Calculated properties

| Crystal | Space group | Case | expt. | Method | Workfunction [eV] |
|---|---|---|---|---|---|
| Zr5Sn3Se | P63/mcm | (11-22) surface, ending in Sn over 2 Zr | - | r2SCAN | 3.96 |
| (100) Cr2 In1 Se4 surface | Fd$\bar{3}$m | a half-occupied layer of In termination above 2 Se | - | r2SCAN | 4.58 |
| CrP (chromium(III) phosphide) | Pnma | (001) slab, P termination above Cr | - | r2SCAN | 5.35 |
| (001) Au2 Ba3 In4 surface | C2/m | In termination above Ba | - | r2SCAN | 2.40 |
| (0001) Au1 Bi2 Pd1 surface | P$\bar{3}$m1 | Au termination above Bi | - | r2SCAN | 4.46 |
| (0001) Cr2 Mn3 Te8 surface | P$\bar{3}$m1 | a half-occupied layer of Cr termination above 3 Te | - | r2SCAN+rVV10 | 4.64 |
| (0001) La1 Ni1 Zn1 surface | P$\bar{6}$2m | Ni$_2$Zn$_3$ termination above La$_3$Ni | - | r2SCAN | 3.95 |
| (10$\bar{1}$1) ordered ScSe$_{0.5}$S$_{0.5}$ surface | R3m | Se termination above Sc | - | r2SCAN | 4.09 |
| (0001) Mo1 S4 Se2 V2 surface | P3m1 | S termination above V, S and Se | - | r2SCAN+rVV10 | 5.91 |
| (100) fcc lanthanum metal surface | - | La termination above La | La (P63/mmc): work function 3.5 eV (photoelectric measurement) | r2SCAN | 2.71 |
| La2Ni2Zn | Immm | (011) surface, ending in La over Ni | - | r2SCAN | 2.45 |
| (100) Mn$_3$RhN antiperovskite surface | - | MnRh termination above Mn$_2$N | - | r2SCAN | 4.45 |
| (001) Au2 Ca5 surface | C2/c | CaAu termination above Ca | - | r2SCAN | 2.87 |
| (0001) Co1 Ni1 Si4 surface | R$\bar{3}$m | Si termination above Co | - | r2SCAN | 5.20 |
| Zr3GeN | Cmcm | (001) surface, ending in Zr over N | - | r2SCAN | 3.37 |
| Ca2AuGa7 | P4mm | (001) surface, ending in Ga over 2 Ga, Ga, Ca and Au | - | r2SCAN | 4.61 |
| Ca2AuSi2 | C2/m | (001) surface, ending in Au over Ca | - | r2SCAN | 3.40 |
| (001) Au1 Ca1 Ga6 surface | P4/mmm | Ga termination above 2 Ga | - | r2SCAN | 4.33 |
| (100) C3 Hf2 Ta2 surface | C2/m | Hf termination above Ta | - | r2SCAN | 4.75 |
| (110) L12 Pd$_3$Sn surface | Pm$\bar{3}$m | 2 Pd termination above PdSn | - | r2SCAN | 4.26 |
| (101) As2 Co1 U1 surface | P4/nmm | As termination above CoAs | - | r2SCAN | 4.59 |
| (11$\bar{2}$0) In3 Ni2 Y3 surface | P$\bar{6}$2m | 2 In termination above In | - | r2SCAN | 4.31 |
| (110) As2 Ca5 Sb2 surface | Cmce | a half-occupied layer of Ca termination above Ca and Sb | - | r2SCAN+rVV10 | 3.69 |
| (001) In5 La9 Ru4 surface | I4/mmm | 4 La termination above LaRu$_4$In$_5$ | - | r2SCAN | 2.26 |